First-principles data

compound; symmetry; system; method; remark; result; experimental value
LaCuBeAs2; P3m1, #156; (01-12) face; r2SCAN; -; surface energy per unit area 0.59 J/m²; -
(111) surface of copper strained by −1% and held at 150 °C under a pressure of 10000 Pa; -; -; RPBE; counted from water less hydrogen; ΔE(O*) 1.10 eV; -
Pd5Ga3; Pbam; -; r2SCAN; -; V/N 14.6 A^3/atom; volume = 14.35 Å³/atom (diffraction)
Au3Pd/Re/Os(0001) at 200 °C; -; -; VASP (RPBE); -; "d-band centre (εd) -3.77 eV; energy change of the most favourable swap with the second atomic layer 1.94 eV; adsorption energy of CO -0.761 eV; metal–CO stretching wavenumber at the top site 382 1/cm; CO surface coverage 0.00 ML"; -
Zr2PbP; R-3m; -; r²SCAN+rVV10; -; heat of formation -0.93 eV atom⁻¹; -
Rh6AgGe3Sb; P-6m2, #187; (10-11) face; RPBE; -; "dissociative adsorption barrier of gas-phase N2 (RPBE) 2.49 eV; RPBE energy barrier for N2 dissociation from the molecularly adsorbed state 2.90 eV; ETS for N2 dissociation in RPBE 2.49 eV; ΔE_ads of undissociated N2 at the RPBE level -0.41 eV"; -
beryllium-doped BP with a dopant concentration of 10^17 cm⁻³, grown at 900 °C and anion share 0.5; -; -; VASP (PBEsol with hybrid band edges); -; "log₁₀ of the hole density in cm⁻³ 16.93; solid solubility as log10(atoms/cm³) 18.31; supersaturation in energy terms -0.556 eV"; -
OV⁰ in strained 3C-SiC (3 side C atoms, ε = (−0.5, −0.5, +0.5)%); -; -; ΔSCF r²SCAN with Berry-phase dipoles; -; permanent dipole moment change Δμz -0.799 D; -
Si: silicon with 2 Pd and 1 H added, in charge state +1, structure 4565ec; -; -; our DFT code (PBEsol); -; energy change from the start -0.42 eV; -
CsGdO2; R-3m, #166; -; r²SCAN, with faces that PET-OMat relaxed and DFT didn't; -; formation energy ΔEf of a 5 nm nanocrystal, based on slabs optimized with a machine-learning force field alone -2.768 eV atom⁻¹; -
Na3InCl6; P-31c, #163; -; r²SCAN+rVV10; -; heat of formation -1.88 eV atom⁻¹; -
Ni3Be; Pm-3m, #221; NM calculation; PBE; -; "D_calc 7.62 g/cc; cohesive energy Ec 4.65 eV atom⁻¹; N(EF) 1.66 per eV per atom"; -